First-principles data

| Crystal | Space group | System | Theory | Remark | Result | experiment |
|---|---|---|---|---|---|---|
| CoRuAl2 | Fm-3m | - | RPBE | on (110) | zero-charge potential calculated with the RPBE functional -0.14 V; areal double-layer capacitance Cdl from DFT-RPBE 17.5 μF/cm² | - |
| Y3MoO7 | C222_1 | neutral vacancy on the Mo sublattice (V_Mo), Mo-rich regime | r2SCAN+U | - | ΔEf 6.56 eV | - |
| Ba7B30 | P4/mmm | - | r2SCAN+rVV10 | - | bulk elastic modulus 77 GPa | - |
| ZnBe2S3 | Cmc2_1 | (1 0 0)-oriented surface | r2SCAN | - | IP 6.87 eV | - |
| TaVO5 | P4/n | - | r2SCAN | - | volume per atom 13.0 Å³ per atom | TaVO5 (Pnma): volume = 16.19 Å³/atom (diffraction) |
| SrO2 | I4/mmm | - | r2SCAN | - | electron effective mass m* 0.61 m_e | - |
| TiNb4S4 | C2/m | - | r2SCAN | - | total magnetic moment per atom 0.00 μ_B/atom | - |
| RbNaGe2O5 | P21/c | (010) surface | r2SCAN | - | IP 5.57 eV | - |
| rhombohedral KNbO3 | R3m | - | HSEsol | - | formation energy -2.67 eV per atom | KNbO3 (orthorhombic perovskite, Amm2): formation enthalpy = -1336 kJ/mol (powder, 298 K, oxide melt solution calorimetry with thermochemical cycle) |
| V9Hg2B16 | P-6m2 | - | r2SCAN | - | volume per atom 9.0 Å³ per atom | - |
| LaYSi2B2O10 | Pc | - | HSE06 | - | calculated smallest direct gap 7.25 eV; crystal density 4.37 g/cm³; ΔE vs. competing phases 29 meV atom⁻¹ | - |
| Cu6Al19Se32 | Cm | - | r2SCAN | - | crystal density 4.23 g/cm³; ΔE vs. competing phases 13 meV atom⁻¹; E_coh per atom 3.90 eV per atom; density of states at the Fermi level 0.15 per eV per atom | - |
| SrTh2(CN2)2N2 | R-3m | (01-15)-oriented surface | r2SCAN | - | ionisation energy I at the semilocal level 3.82 eV; EA (semi-local DFT) 1.57 eV | - |
| Ti2PSe2 | P-3m1 | compare: mixture | BEEF-vdW | - | E_f (BEEF-vdW) -1.116 eV per atom; σ(ΔEf) over the BEEF-vdW ensemble 0.129 eV per atom; ensemble spread of the energy of decomposition into competing phases 8 meV atom⁻¹; share of ensemble functionals that energetically favor it over the mixture of competing phases 11 % | - |
| SrSnTe2 | Pm | temperature: 300, doping: 20 | r2SCAN | - | Nv*K* for electrons (n = 10²⁰ cm⁻³, T = 300 K) 1.9; n-type PF_best/PF_worst at 300 K and the optimal doping for the best axis 4.5; complexity factor (p-type, 10²⁰ carriers/cm³, 300 K) 3.1; p-type power factor anisotropy at 300 K (best-axis peak over worst-axis value at the same doping) 13.8 | - |
| FeCo3Al4 | Im-3m | H in an interstitial position (H_i) | r2SCAN | - | H binding energy (one added atom) -0.51 eV; volume occupied by a single inserted H atom 5.0 Å^3; change in total magnetization of the cell upon insertion of one H atom 0.89 Bohr magnetons | - |
| YFe5Ge | P4/nmm | - | r2SCAN | - | surface energy weighted by Wulff facet area fractions 1.29 J/m²; largest {hkl} Wulff area fraction 50 %; Wulff shape flatness 2.12; elongation of the equilibrium crystal habit 1; ECS sphericity 0.83; formation energy ΔEf for a 5 nm crystallite -0.030 eV per atom | - |
| ZnBeTe2 | Cmmm | - | r2SCAN | - | formation energy -0.44 eV per atom | - |
| Ti4Fe3Co | R-3m | - | r2SCAN | - | volume per atom 13.0 Å³ per atom | - |
| OsBeSi | Ama2 | (1 1 0)-oriented surface | r2SCAN | - | γ_surf 2.76 J/m² | - |
| Sr3MoO6 | R-3 | - | r2SCAN+U | - | total magnetic moment per atom 0.00 μ_B/atom | - |
| delta-WN | P-6m2 | - | r2SCAN | - | shear modulus μ 175 GPa; modulus of elasticity in tension 459 GPa | WN (phase not stated): Young's modulus = 390 GPa (single crystal) |
| MgIn8 | I4/mmm | - | LDA | - | volume per atom 23.9 Å³ per atom | - |
| ScNi | Pm-3m | - | derived from r2SCAN, and from the RPA on the lowest face (on RPBE's orbitals, with r2SCAN's relaxation) | - | product of shear modulus and interatomic spacing divided by the surface energy in the random phase approximation 7.7 | - |
| Zr2SnO2 | I4/mmm | - | PBEsol | - | total magnetic moment per atom 0.00 μ_B/atom | - |
| UO2(SeO3) | P2_1/m | - | r2SCAN+rVV10 | - | crystal density 6.36 g/cm³; ΔE vs. competing phases -28 meV atom⁻¹; E_coh per atom 5.51 eV per atom | - |
| zircon-type GdAsO4 | - | - | r2SCAN | - | total magnetic moment per atom 0.00 μ_B/atom | - |
| CaAgTlIn | Pnma | - | r2SCAN | - | bulk elastic modulus 50 GPa | - |
| Ca4Bi9CdSbO30 | P3 | - | G0W0 from r2SCAN | - | calculated Eg (G0W0) 2.71 eV | - |
| KNi4P3 | P4/mmm | - | PBEsol | - | bulk elastic modulus 71 GPa | - |
| LiLu2BiO6 | P2_1/c | (1 0 -1)-oriented surface | r2SCAN | - | γ_surf 1.10 J/m² | - |
| Sc3HfHgB7 | P-3m1 | - | r2SCAN | - | volume per atom 11.4 Å³ per atom | - |